hexagonal PtNiSi (space group P63/mmc, hexagonal) / LDA / D(E_F) 0.549 states/eV per atom
hexagonal Zn2PI (space group P-6m2, hexagonal) / revPBE / D(E_F) 0.178 states/eV per atom / average electron speed at the Fermi level 4.274 10⁵ m/s
hexagonal AgMnO2 (space group P63/mmc, hexagonal) / PBEsol (remark: not the ground state; doubtful: the run may have ended in a false, metastable or unconverged electronic or spin state) / D(E_F) 0.739 states/eV per atom / spin polarization near the Fermi level 47.95 % / largest atomic spin magnetic moment 3.539 μB
TaNbC2 (space group P-6m2), at 3 GPa / LDA / D(E_F) 0.371 states/eV per atom / average electron speed at the Fermi level 5.418 10⁵ m/s
orthorhombic ordered TiTa0.5Nb0.5SiGe (space group Pmm2, orthorhombic), +2% biaxial strain parallel to (010) / PBEsol / D(E_F) 0.492 states/eV per atom
orthorhombic CoNi2Si6 (space group Immm, orthorhombic), -0.75% biaxial strain parallel to (001) / PBEsol / D(E_F) 0.140 states/eV per atom / strain energy 1.535 meV/atom / avg. in-plane stress (+ = tension) -2.530 GPa
rhombohedral TlAuNP (space group R3m, rhombohedral), external pressure of 3 GPa / r²SCAN+D3(BJ) / D(E_F) 0.598 states/eV per atom
rhombohedral PbAl7 (space group R-3m, rhombohedral) / LDA / D(E_F) 0.380 states/eV per atom
trigonal Ag2Cl (space group P-3m1, trigonal) / PBE / D(E_F) 0.177 states/eV per atom / average electron speed at the Fermi level 8.429 10⁵ m/s / Hill-averaged shear modulus G_H 12.32 GPa / polycrystalline Young's modulus (Hill) 34.29 GPa / C11 59.96 GPa / C12 36.31 GPa
γ′-Fe4C, +3% biaxial strain parallel to (001) / WC / D(E_F) 1.145 states/eV per atom / spin polarization near the Fermi level -46.87 % / largest atomic spin magnetic moment 2.765 μB
cubic SRO (space group Pm-3m, cubic), external pressure of 5 GPa / r²SCAN+rVV10 (remark: doubtful: the run may have ended in a false, metastable or unconverged electronic or spin state) / D(E_F) 1.149 states/eV per atom / largest atomic spin magnetic moment 0.000 μB; vs measured: SrRuO3 (Pnma) at ambient pressure: ordered moment = 1.4 μB (for Ru, neutron powder diffraction)
trigonal Bi2SbS3 (space group P-3m1, trigonal), external pressure of 0.5 GPa / PBE+D3(BJ) (remark: doubtful) / D(E_F) 0.515 states/eV per atom
cubic NbZn2 (space group Fd-3m, cubic) / optB88-vdW (remark: doubtful) / D(E_F) 0.368 states/eV per atom
tetragonal La2LuFeO6 (space group P4/mmm, tetragonal), external pressure of 5 GPa / PBEsol / D(E_F) 0.538 states/eV per atom / spin polarization near the Fermi level -83.12 % / largest atomic spin magnetic moment 2.156 μB
zinc-blende Sn0.5Ge0.5, external pressure of 3 GPa / PBE / D(E_F) 0.025 states/eV per atom
Sn4CuAu3 (space group P-3m1), +2% biaxial strain in the (0001) plane / PBE+D3 / D(E_F) 0.357 states/eV per atom
tetragonal AuBi4 (space group P4/nbm, tetragonal) / PBE / D(E_F) 0.600 states/eV per atom
Mg2LiNi3In2 (space group P-4m2) / PW91 / D(E_F) 0.484 states/eV per atom
WReO6 (space group P4/mmm), at 3 GPa / PBE / D(E_F) 0.164 states/eV per atom
PtNiSi2 (space group Pmc21), -2.25% biaxial strain in the (001) plane / RPBE / D(E_F) 0.243 states/eV per atom
rock-salt scandium nitride (space group Fm-3m, cubic) / revPBE / D(E_F) 0.013 states/eV per atom
cubic Ta2MoGa (space group Fm-3m, cubic), in the unit cell of Ta2MoLi / PBEsol / D(E_F) 1.278 states/eV per atom / average electron speed at the Fermi level 2.910 10⁵ m/s
Ti2SiGe (space group Pmmm), at 10 GPa / PBEsol (remark: doubtful) / D(E_F) 0.510 states/eV per atom
Au3Ag3Sn2 (space group Pm) / PBE / D(E_F) 0.306 states/eV per atom